crystal	space group	functional	remark	result	expt.
sodium strontium nickel fluoride Na2SrNiF6	Pc, no. 7	r2SCAN	-	mean atomic volume 13.0 Å³ per atom	-
Co8O(PO4)4Cl3	P1, no. 1	r²SCAN+U	-	mean atomic volume 12.7 Å³ per atom	-
NaMn2AsTe	P21/m, no. 11	r²SCAN+rVV10	-	maximum local moment m_max 4.14 μB; magnetization 0.00 T; energetic preference for ferromagnetism over the lowest-lying alternative ordering -288 meV per magnetic atom	-
KTaV2O8	P-3m1	r2SCAN	-	calculated minimum vertical gap between the valence and conduction bands 2.97 eV	-
BaVO3	P63/mmc	r²SCAN+U	-	density 5.70 g cm⁻³; ΔE vs. competing phases 121 meV atom⁻¹	-
CaRh3SiB	P-6m2	r2SCAN	-	mean atomic volume 14.7 Å³ per atom	-
cobalt palladium hydride Co5Pd4H	I4/mmm, no. 139	r2SCAN	-	maximum local moment m_max 2.14 μB; magnetization 1.06 T; Fermi-level spin polarization magnitude 53 %; energetic preference for ferromagnetism over the lowest-lying alternative ordering 71 meV per magnetic atom	-
lanthanum uranium oxide La2U2O9	P-3m1, no. 164	r2SCAN	-	formation energy from the elements -3.51 eV per atom	-
scheelite-type lead tungsten oxide	I41/a, no. 88	r2SCAN	without LO-TO splitting	top zone-centre optical mode 918 cm⁻¹	highest zone-centre phonon 906 cm⁻¹ (scheelite, 300 K, Raman scattering)
LaSeS	P21/c	DD-r²SCANH with spin-orbit coupling	-	E_g^dir − E_g (DD-r2SCANH) 1.25 eV	-
lithium manganese nickel silicide LiMnNiSi	F-43m, no. 216	PBE	-	density 5.24 g cm⁻³; ΔE vs. competing phases 106 meV atom⁻¹; cohesive energy 4.00 eV per atom; total density of states (TDOS) at E_F 0.18 per eV per atom	-
AgF3 (silver(III) fluoride)	R-3c, no. 167	HSE06	-	calculated energy gap 2.15 eV	-
sodium scandium telluride NaScTe2	P-3m1, no. 164	r2SCAN	-	magnetization M 0.00 μ_B/atom	-
NbAu2	P6/mmm	r2SCAN	-	density 15.66 g cm⁻³; ΔE vs. competing phases -29 meV atom⁻¹; cohesive energy 4.59 eV per atom; total density of states (TDOS) at E_F 0.27 per eV per atom	-
Cu2GeS3 (copper germanium sulphide)	P31, no. 144	HSE06	-	calculated minimum vertical gap between the valence and conduction bands 1.06 eV	Cu2GeS3 (Cc): band gap 1.59 eV (exciton photoluminescence)
LaOHSe	P4/nmm	HSE06	-	calculated energy gap 3.72 eV	-